Simulation summary

| formula | symmetry | case | functional | remark | volume [Å³ per atom] | expt. |
|---|---|---|---|---|---|---|
| trigonal ZnSbAs | P3m1 | -4.5% biaxial strain in the (0001) plane | r²SCAN | - | 20.5 | - |
| TlSe-type In$_{0.5}$Ga$_{0.5}$Se | - | +1.6% uniaxial strain along [110] | GGA-PBEsol | - | 24.7 | - |
| monoclinic Pd$_3$CoPtNi$_5$ | Pm | +1.5% biaxial strain in the (001) plane | GGA-PBEsol | - | 12.4 | - |
| Ca2MgAu2 | Immm | - | BEEF-vdW | - | 25.8 | - |
| Ga3PAs2 | C2/m | C2/m order with 56% unlike pairs | GGA-PBEsol | - | 17.9 | - |
| rhombohedral AgTi$_4$ | R$\bar{3}$m | - | r²SCAN | - | 17.3 | - |
| Cs5AgAs2 | R-3m | - | GGA-PBEsol | - | 38.8 | - |
| tetragonal Ba$_4$SbTe$_2$Cl | I4/mmm | - | HSE | - | 42.4 | - |
| W3Ni4 | I4/mmm | - | EAM (force field) | doubtful: it relaxed to a cell whose proportions differ from the given one's by over 8% | 13.5 | - |
| tetragonal PbCdF$_4$ | P4/mmm | at 10 GPa | PET-OMat-S+D3(BJ) (machine-learned potential) | - | 14.0 | - |
| vacancy-ordered double perovskite Rb2SeBr6 | Fm-3m | at 8 GPa | r²SCAN | - | 26.0 | - |
| orthorhombic HfRuGe | Pnma | +0.5% biaxial strain in the (100) plane | r²SCAN | - | 16.5 | - |
| triclinic HgGaCl$_4$ | P$\bar{1}$ | - | PBEsol+D3(BJ) | - | 23.1 | - |
| orthorhombic K$_2$BaIrO$_5$ | Immm | +0.5% biaxial strain in the (001) plane | GGA-PBEsol | - | 15.7 | - |
| cubic BSe | F$\bar{4}$3m | - | r2SCAN+rVV10 | - | 15.0 | - |
| tetragonal Ag$_5$Al$_2$ | I4/mmm | at 2.5 GPa | r²SCAN | - | 16.2 | - |
| cubic PdAu | Pm$\bar{3}$m | - | TPSS | - | 16.2 | - |
| Pd5Ni | P-62m | - | GGA-PBEsol | - | 14.0 | - |
| orthorhombic TiAl$_2$ | Pmmn | -0.75% biaxial strain in the (001) plane | PET-OMAD-S (machine-learned potential) | - | 16.0 | unstrained TiAl2 (Cmmm): volume = 16.09 Å³/atom (diffraction) |
| Zr6CSb | R-3 | - | MS-B86bl | - | 20.9 | - |
| La2Ni2Au | Cmmm | - | MACE-MPA-0 (machine-learned potential) | - | 21.9 | - |
| tetragonal NbMoGa$_6$ | P4/mmm | - | MACE-MPA-0 (machine-learned potential) | - | 15.4 | - |
| triclinic C$_{13}$H$_{12}$N$_2$O$_2$ | P$\bar{1}$ | +2.4% biaxial strain in the (001) plane | r2SCAN+D4 | - | 9.6 | unstrained C13H12N2O2 (P-1): volume = 10.06 Å³/atom (298 K, diffraction) |
| tetragonal YCu$_4$Al$_2$ | I4/mmm | -3.6% biaxial strain in the (001) plane | GAM | - | 14.5 | - |